galena (lead sulphide), (110) surface plane, film thickness 18.8 Å by r²SCAN (remark: doubtful: it includes the strain energy of another functional's geometry) => surface energy 0.5 J/m2
GeSSnTe (No. 160), (11-20) surface plane, film thickness 4.1 Å by PET-OMAD-S (machine-learned potential) => surface energy 0.2 J/m2
rutile germanium oxide (No. 136), (001) surface plane, film thickness 5.8 Å by revTPSS => electron affinity 5.5 eV
TiWTa4Al18 (Cmmm) by GGA-PBEsol => density of states within about 0.4 eV of the Fermi level 0.226 states/eV per atom, shear modulus (Hill average) 107.9 GPa, Young's modulus (Hill average) 256.5 GPa, highest zone-centre vibration of the computed cell 400.0 cm⁻¹, energy of mixing from TiTa2Al9 and WTa2Al9 in the Fmmm structure -6.478 meV/atom
BaCClNS (No. 11), (010) surface plane, film thickness 6.9 Å by GGA-PBEsol => mean distance to the nearest neighbour 1.962 Å, distance between the film's outermost nuclei 5.175 Å, shortest distance between two atoms 1.181 Å
fluorite cerium(IV) oxide by PBE+D3 => calculated smallest direct gap 2.064 eV [expt.: smallest direct gap = 3.27 eV (cubic fluorite, powder, UV-vis absorption)]
GeSb2SeTe3, sheet by LDA => lattice constant a 4.111 Å, height between the outermost atoms 10.59 Å
GeHfO8SiSn (No. 35) by MACE-MPA-0 (machine-learned potential) => volume 11 Å³/atom
gallium(II) telluride (GaTe), sheet by GGA-PBE => electron affinity 3.6 eV
SSeZr (No. 156) by PBE+D3(BJ) => volume 23 Å³/atom
Pd3Si8Ti5 (No. 6), substitutional Au impurity at the Pd site (site 1 of 3), site fraction 1/6 by GGA-PBE (remark: doubtful: it includes the strain energy of another functional's geometry) => substitution energy 1.5 eV
AsIn3PSb (No. 8), (010) surface plane, film thickness 8.9 Å by r²SCAN => mean distance to the nearest neighbour 2.602 Å, distance between the film's outermost nuclei 7.503 Å, shortest distance between two atoms 2.521 Å
AlInN5Sc3 (No. 44) by GGA-PBEsol => mean distance from Al to its 6 nearest neighbours 2.159 Å
Ni2ScSi2 (No. 139), (100) surface plane, film thickness 3.8 Å by GGA-PBE => mean distance to the nearest neighbour 2.308 Å, distance between the film's outermost nuclei 2.435 Å, shortest distance between two atoms 2.233 Å
W2Mo (I4/mmm), (001) surface, 4.7 Å film by PW91 => calculated band gap 0.0 eV
NbO6Sr2Ti (No. 87), substitutional K impurity at the Sr site, site fraction 1/6 by PET-OMat-S (machine-learned potential) => substitution energy 1.5 eV
wurtzite carborundum, substitutional Sb impurity at the Si site, doped with 12.5% antimony and biaxially strained by -0.75% in the (0001) plane by GGA-PBEsol => calculated widest gap near the Fermi level 1.547 eV, calculated gap between filled and empty levels 0.000 eV [expt.: undoped SiC (2H, P63mc): band gap = 3.3 eV (298 K, indirect, approximate)]
CuRu2Ti (No. 123) by GGA-PBEsol => formation energy -0.1 eV/atom
Se2SnSr (No. 166), (11-20) surface plane, film thickness 6.6 Å by GGA-PBE => electron affinity 3.5 eV
Ga4Te2SeS (P3m1), neutral S-on-Te antisite (site 2 of 2), 32-atom cell, from the pure elements by LDA (remark: doubtful: it includes the strain energy of another functional's geometry) => formation energy -0.8 eV
ClSbSn2 (No. 166), (11-20) surface plane, film thickness 6.7 Å by GGA-PBE => mean distance to the nearest neighbour 2.945 Å, distance between the film's outermost nuclei 4.551 Å, shortest distance between two atoms 2.909 Å
ScCuTe2 (P3m1) by r²SCAN => volume 26 Å³/atom
thallium bismuth ditelluride (TlBiTe2), (11-20) film, ~11 Å thick, outermost Bi replaced by Lu by r2SCAN+rVV10 => electron affinity 4.0 eV
Ge2N4Si (No. 9), neutral Ge vacancy (site 2 of 2), 28-atom host supercell by GGA-PBE => net spin moment of the cell 4 μB
nickel diantimonide (NiSb2), (100) film, ~10 Å thick, outermost Sb replaced by P by GGA-PBE => calculated band gap 0.0 eV
brucite H2MgO2, sheet, 3L by LDA => electron affinity 1.2 eV
Cs2AgYBr6 (Fm-3m) by PBE0 => calculated widest gap near the Fermi level 5.410 eV, calculated gap between filled and empty levels 5.410 eV
LiSr (No. 221) by r²SCAN (remark: doubtful: it includes the strain energy of another functional's geometry) => energy of mixing from Sr and Li in the Im-3m structure 0.170 meV/atom
pyrite iron disulphide (No. 205), (001) surface plane, film thickness 10.6 Å by LDA (remark: doubtful) => electron affinity 4.7 eV
Al5W (No. 182), (10-10) surface plane, film thickness 8.4 Å by GGA-PBE => calculated band gap 0.0 eV
CdInAlO4 (Imma), Cu substituting for Cd, 1 in 4 by GGA-PBE => lattice constant a 6.012 Å, lattice constant b 6.460 Å, lattice constant c 8.945 Å, mean distance from the doped site to its 4 nearest neighbours 2.161 Å, change in volume per atom -1.316 %
Au9HgSn2 (C2) by r²SCAN => density of states within about 0.4 eV of the Fermi level 0.283 states/eV per atom